We ran PBE on δ2-MoN (ε_[1$\bar{1}$00] = -2%, uniaxial) and found that its lattice constant a is 2.819 Å, its lattice constant c is 5.704 Å, its density is 9.184 g/cm³, its mean distance to the nearest neighbour is 2.168 Å, its shortest distance from Mo to its first shell of neighbours is 2.168 Å and its longest distance from Mo to its first shell of neighbours is 2.174 Å. As measured, unstrained MoN (hexagonal) has a density of 9.2 g/cm³ (298 K).
When a two-dimensional crystal of Sn$_3$Se$_4$S$_2$ (uniaxial strain ε$_{yy}$ = +2%, y in-plane and ⊥ shortest lattice vector) is calculated with r2SCAN, the lattice constant a is 6.513 Å, the lattice constant b is 11.57 Å, the mean distance to the nearest neighbour is 2.637 Å, the height between the outermost atoms is 3.160 Å, the shortest distance from S to its first shell of neighbours is 2.590 Å and the longest distance from S to its first shell of neighbours is 2.601 Å.
When BAs in #194 (ε_[11$\bar{2}$0] = +3%, uniaxial) is calculated with rev-vdW-DF2, the lattice constant a is 3.396 Å, the density is 3.770 g/cm³, the mean distance to the nearest neighbour is 1.960 Å, the shortest distance from As to its first shell of neighbours is 1.960 Å, the longest distance from As to its first shell of neighbours is 1.990 Å and the mean transverse strain is -0.482 %. As measured, unstrained BAs (F-43m) has a density of 5.22 g/cm³.
When In2GaAlO6 in R3 (-1.2% uniaxial strain along [1-100]) is calculated with PBE, the lattice constant a is 5.224 Å, the lattice constant c is 13.84 Å, the density is 6.381 g/cm³, the mean distance to the nearest neighbour is 1.970 Å, the shortest distance from Al to its first shell of neighbours is 1.896 Å and the longest distance from Al to its first shell of neighbours is 2.030 Å.
When VTiSi$_2$ in #71 is calculated with PBEsol, the lattice constant a is 3.416 Å, the lattice constant b is 4.224 Å, the lattice constant c is 7.436 Å, the density is 4.797 g/cm³ and the mean distance to the nearest neighbour is 2.518 Å.
We ran PBE+D3(BJ) on TlGaS2 in P-6m2 and found that its lattice constant a is 3.779 Å, its lattice constant c is 15.87 Å, its density is 5.722 g/cm³ and its mean distance to the nearest neighbour is 2.484 Å. As measured, TlGaS2 (C2/c) has a density of 5.72 g/cm³ (single crystal, 293 K).
We ran PBEsol on ordered Sn$_{0.125}$Si$_{0.875}$ in #146 (P = 3 GPa) and found that its lattice constant a is 9.541 Å, its lattice constant c is 5.641 Å, its density is 3.532 g/cm³, its mean distance to the nearest neighbour is 2.362 Å, its shortest distance from Si to its first shell of neighbours is 2.319 Å and its longest distance from Si to its first shell of neighbours is 2.786 Å.
When B2NSb in C2/m is calculated with r2SCAN+rVV10, the lattice constant a is 14.16 Å, the lattice constant b is 2.737 Å, the lattice constant c is 5.664 Å and the β of the conventional cell is 109.9 °.
When a two-dimensional crystal of Ge$_2$NI is calculated with PBE, the lattice constant a is 3.773 Å, the lattice constant b is 5.151 Å, the mean distance to the nearest neighbour is 2.191 Å and the height between the outermost atoms is 7.101 Å.
We ran PBE on PdPtNb$_6$ in #123 and found that its lattice constant a is 4.494 Å, its lattice constant c is 6.853 Å, its density is 10.31 g/cm³, its mean distance to the nearest neighbour is 2.825 Å, its shortest distance from Nb to its first shell of neighbours is 2.825 Å and its longest distance from Nb to its first shell of neighbours is 3.427 Å.
We ran PBE on ordered ZnS$_{0.5}$Te$_{0.5}$ in #160 (ε_[0001] = +1.5%, uniaxial) and found that its lattice constant a is 4.097 Å, its lattice constant c is 20.45 Å, its density is 4.866 g/cm³, its mean distance to the nearest neighbour is 2.447 Å, its shortest distance from Zn to its first shell of neighbours is 2.360 Å and its longest distance from Zn to its first shell of neighbours is 2.680 Å.
We ran PBEsol on CuAu$_2$Co in #12 (P = 6 GPa) and found that its lattice constant a is 8.567 Å, its lattice constant b is 2.715 Å, its lattice constant c is 4.841 Å, its density is 15.47 g/cm³, its mean distance to the nearest neighbour is 2.631 Å and its shortest distance from Co to its first shell of neighbours is 2.634 Å.
When Ge3Si5 in Amm2 (+1% biaxial strain in the (100) plane) is calculated with PBEsol, the lattice constant a is 3.885 Å, the lattice constant b is 7.875 Å, the lattice constant c is 11.12 Å, the density is 3.496 g/cm³, the mean distance to the nearest neighbour is 2.383 Å and the shortest distance from Ge to its first shell of neighbours is 2.395 Å.
We ran PBEsol on ordered Mg$_{0.5}$Zn$_{0.5}$O in #160 (ε$_{biax}$ = +0.8% in the (0001) plane) and found that its lattice constant a is 3.257 Å, its lattice constant c is 31.33 Å, its density is 4.212 g/cm³, its mean distance to the nearest neighbour is 1.977 Å, its shortest distance from Zn to its first shell of neighbours is 1.976 Å and its longest distance from Zn to its first shell of neighbours is 1.989 Å.
We ran PBE on Mn$_4$LaPrSi$_4$ in #123 and found that its lattice constant a is 3.996 Å and its lattice constant c is 10.59 Å.
When Cd$_2$Sn$_2$MgS$_5$ in #44 (ε$_{biax}$ = +1.6% in the (010) plane) is calculated with PBEsol, the lattice constant a is 3.935 Å, the lattice constant b is 5.484 Å, the lattice constant c is 19.81 Å, the density is 5.025 g/cm³, the mean distance to the nearest neighbour is 2.717 Å and the shortest distance from S to its first shell of neighbours is 2.616 Å.
We ran PBEsol on AlYO$_3$ in #74 and found that its lattice constant a is 5.197 Å, its lattice constant b is 7.416 Å, its lattice constant c is 5.240 Å, its density is 5.390 g/cm³, its mean distance to the nearest neighbour is 1.956 Å and its shortest distance from Al to its first shell of neighbours is 1.883 Å. In the lab, AlYO3 (Pnma) shows a density of 5.37 g/cm³ (298 K, Ce-activated).
We ran PBE on tetragonal copper cadmium titanium telluride (Cu2CdTiTe4) in No. 121 (-1% axial strain in the [110] direction) and found that its lattice constant a is 6.184 Å, its lattice constant c is 12.37 Å, its density is 5.600 g/cm³, its mean distance to the nearest neighbour is 2.645 Å, its shortest distance from Cd to its first shell of neighbours is 2.863 Å and its longest distance from Cd to its first shell of neighbours is 2.865 Å.
We ran PBEsol on cubic perovskite NbEuO$_3$ and found that its lattice constant a is 4.005 Å, its density is 7.569 g/cm³ and its mean distance to the nearest neighbour is 2.168 Å. As measured, it has a = 4.028 Å (cubic perovskite).
We ran r2SCAN on NbTiC$_2$ in #166 and found that its lattice constant a is 3.121 Å, its lattice constant c is 15.26 Å, its density is 6.380 g/cm³, its mean distance to the nearest neighbour is 2.197 Å, its shortest distance from C to its first shell of neighbours is 2.190 Å and its longest distance from C to its first shell of neighbours is 2.221 Å.
When IrRu$_3$O$_8$ in #65 (ε$_{biax}$ = -1% in the (010) plane) is calculated with r2SCAN, the lattice constant a is 6.376 Å, the lattice constant b is 6.283 Å, the lattice constant c is 6.201 Å, the density is 8.334 g/cm³, the mean distance to the nearest neighbour is 1.936 Å and the shortest distance from O to its first shell of neighbours is 1.920 Å.
When defect chalcopyrite Ga$_2$HgSe$_4$ is calculated with PBEsol, the lattice constant a is 5.728 Å, the lattice constant c is 10.81 Å, the density is 6.141 g/cm³, the mean distance to the nearest neighbour is 2.457 Å, the shortest distance from Ga to its first shell of neighbours is 2.424 Å and the longest distance from Ga to its first shell of neighbours is 2.430 Å. When it is measured, a = 5.715, c = 10.78 Å (defect chalcopyrite, 298 K) and the density is 6.185 g/cm³ (tetragonal, X-ray density).
When Al$_3$Cu in #166 is calculated with PBEsol, the lattice constant a is 2.807 Å, the lattice constant c is 26.04 Å, the density is 4.050 g/cm³ and the mean distance to the nearest neighbour is 2.632 Å.
We ran PBE on Co2CuAl2 in R-3m (-2.4% biaxial strain in the (0001) plane) and found that its lattice constant a is 2.620 Å, its lattice constant c is 31.14 Å, its density is 6.336 g/cm³, its mean distance to the nearest neighbour is 2.479 Å and its longest distance from Co to its first shell of neighbours is 2.620 Å.
We ran PBE on ordered Ba$_{0.5}$Sr$_{0.5}$TiO$_3$ in #225 (ε$_{biax}$ = +2% in the (111) plane) and found that its lattice constant a is 8.058 Å, its density is 5.293 g/cm³, its mean distance to the nearest neighbour is 2.176 Å, its shortest distance from Ba to its first shell of neighbours is 2.820 Å, its longest distance from Ba to its first shell of neighbours is 2.877 Å and its strain normal to the (111) plane is -1.045 %.
We ran PBE+U on BiMn2CoO6 in Cmc21 and found that its lattice constant a is 8.073 Å, its lattice constant b is 10.98 Å and its lattice constant c is 5.710 Å.
We ran PBE on ordered In$_{0.5}$Al$_{0.5}$N in #187 and found that its lattice constant a is 3.579 Å, its lattice constant c is 4.671 Å, its density is 5.442 g/cm³, its mean distance to the nearest neighbour is 2.066 Å and its shortest distance from In to another atom is 2.066 Å.
When TiMn5O8 in C2/m is calculated with PBE+U, the lattice constant a is 19.99 Å, the lattice constant b is 6.361 Å, the lattice constant c is 5.376 Å and the β of the conventional cell is 101.2 °.
We ran PBEsol on Zr$_4$CN$_3$ in #47 (P = 3 GPa) and found that its lattice constant a is 3.230 Å, its lattice constant b is 4.559 Å, its lattice constant c is 12.92 Å, its density is 7.311 g/cm³, its mean distance to the nearest neighbour is 2.273 Å and its mean distance from the Zr site to its 6 nearest neighbours is 2.283 Å.
We ran PBE on α-ZnSO$_4$ (ε$_{biax}$ = -1% in the (100) plane) and found that its lattice constant a is 8.762 Å, its lattice constant b is 6.766 Å, its lattice constant c is 4.797 Å, its density is 3.771 g/cm³, its mean distance to the nearest neighbour is 1.572 Å and its shortest distance from Zn to its first shell of neighbours is 1.991 Å. In experiments on ZnSO4 (Pnma), a = 8.604, b = 6.746, c = 4.774 Å (diffraction, on the paper's own axes). In experiments on unstrained ZnSO4 (zinkosite, Pnma), the density is 3.883 g/cm³ (298 K).
We ran PBE on PdCo in #166 and found that its lattice constant a is 2.680 Å, its lattice constant c is 12.88 Å, its density is 10.28 g/cm³ and its mean distance to the nearest neighbour is 2.646 Å.
We ran PBEsol on δ-WN in #187 (ε$_{biax}$ = +1.6% in the (0001) plane) and found that its lattice constant a is 2.888 Å, its lattice constant c is 2.850 Å, its density is 15.95 g/cm³, its mean distance to the nearest neighbour is 2.194 Å, its shortest distance from W to its first shell of neighbours is 2.194 Å and its longest distance from W to its first shell of neighbours is 2.194 Å. Experimentally, WN (hexagonal, WC type (Bh), P-6m2) has a = 2.893, c = 2.826 Å (possibly oxygen-containing). Experimentally, unstrained WN (hexagonal, P-6m2) has a density of 15940 kg/m³.